KCsCl2 in P4/mmm, tetragonal | r²SCAN+rVV10 | ΔEf -2.28 eV/atom
CuPd2Mn in Fm-3m, cubic | r²SCAN, from the Fermi surface | ⟨ωp⟩ 5.54 eV
Sc3AsS2 in Immm | r²SCAN | ΔEf -1.96 eV/atom
NbSr2TlO6 in P21/c, monoclinic | r²SCAN | electronic dielectric permittivity εel (r2SCAN meta-GGA) 4.99
BaPtP in P-6m2 | r²SCAN | α_sol (flat surface) 48 % | plasmonic figure of merit −ε′/ε″ at 532 nm 0.62 | R(532 nm) 57 % | visible light transmission (VLT) at 10 nm film thickness 56 % | 532 nm reflectivity contrast between light polarizations 48 points | ωp,mid/ωp,max (principal values) 1
BiPbNaSe3 in Pm, monoclinic | r²SCAN+rVV10 | density 6.85 g/cm³ | atomisation energy per atom 3.26 eV/atom
cotunnite (PbCl2) in Pnma, orthorhombic | r²SCAN+rVV10 | density 5.97 g/cm³ | decomposition energy (negative if stable) -754 meV atom⁻¹ | atomisation energy per atom 3.37 eV/atom; vs experimental value: density = 5.85 g/cm³ (293 K), cohesive energy = 2.7 eV per atom
Li2Na5P5O16 in Cc, monoclinic | r²SCAN+rVV10 | ΔEf -2.44 eV/atom
NaLi3WO5 in P21 | r²SCAN | density 5.07 g/cm³ | atomisation energy per atom 5.09 eV/atom
Na4AsH in I41/a | r²SCAN | magnetic moment per atom 0.00 μ_B/atom
α-MnSe | HSE06+D3 | computed smallest direct gap 3.01 eV | density 5.80 g/cm³; vs experimental value: density = 5.55 g/cm³ (288 K); MnSe (F-43m): band gap = 3.4 eV (film)
PbRh2Sc in Fm-3m, cubic | GGA-PBEsol | ΔEf -0.59 eV/atom